DFT results

crystal & symmetry & system & method & remark & result & experiment \\
\hline
In2Al4N3Sb3 & P3m1 & - & LDA & - & atomic volume 20.0 Å3/atom & - \\
Na$_{3}$LiCl$_{2}$I$_{2}$ & C2 & - & LDA & doubtful & m$_{h}$* (harmonic average over directions) 4.895 m_e & - \\
Na$_{2}$ScO$_{6}$I & R$\bar{3}$ & - & r2SCAN & - & atomic volume 11.6 Å3/atom & - \\
MoVIr$_{2}$ & P4/mmm & using the NbVIr$_{2}$ cell parameters & r2SCAN & - & basal-plane ρλ 5.405 10⁻¹⁶ Ω m²; out-of-plane (c-axis) ρλ product 10.89 10⁻¹⁶ Ω m² & - \\
LaRu2As2 & I4/mmm & - & PET-OMAD-S (machine-learned potential) & without LO-TO splitting & highest-frequency Γ mode without LO–TO splitting 269 1/cm & - \\
ordered Cd$_{0.75}$Hg$_{0.25}$Te & Pmm2 & - & r2SCAN & - & theoretical minimum vertical band gap 0.693 eV & Cd0.75Hg0.25Te (alloy, F-43m): optical gap = 1.03 eV (film, electrodeposited, annealed at 300 C, optical absorption) \\
PtAg$_{2}$CuAl$_{4}$ & P3m1 & - & PBEsol & - & K$_{0}$ 129 GPa & - \\
ordered CdS$_{0.6}$Se$_{0.4}$ & I$\bar{4}$m2 & - & PBEsol & - & atomic volume 26.0 Å3/atom & - \\
L12 Fe3Pt & Pm-3m & -1.2% biaxial strain in the (110) plane & MEAM (force field) & - & atomic volume 12.5 Å3/atom & unstrained Fe3Pt (Pm-3m): volume = 14.49 Å³/atom (diffraction) \\
TiMo4 & R-3m & on the lattice of CrMo4 & HSE06 & without LO-TO splitting & highest-frequency Γ mode without LO–TO splitting 315 1/cm & - \\
LiAl2NbO6 & R3 & - & r2SCAN & - & atomic volume 9.5 Å3/atom & - \\
CdY2PbO6 & R3 & - & SCAN+rVV10 & - & theoretical energy band gap 1.87 eV & - \\